Simulation summary

With PET-MAD-S 1.6 (machine-learned potential), we obtain for PtP [#166] (-4.5% biaxial strain in (0001), no Poisson relaxation) a strain energy Es of 94.33 meV atom⁻¹ and an average in-plane stress (σxx + σyy)/2 (tensile > 0) of -22.64 GPa.
With PBEsol, we obtain for Fe6GaGe [#187] (remark: doubtful: two programs disagree under PBEsol) a refractive index n (λ = 589 nm) of 3.094, a k (589 nm) of 3.773 and a k (193 nm) of 2.275.
Calculations on C4H5N3O2 [#1] ([010] axis strained uniaxially by +1%) with rVV10 yield a mean atomic volume of 9.3 Å³ per atom. When unstrained C4H5N3O2 (P1) is measured, the volume is 9.69 Å³/atom (105 K, diffraction).
Calculations on Hf2RuPdP2 [#115] with B1WC yield a mean atomic volume of 17.1 Å³ per atom.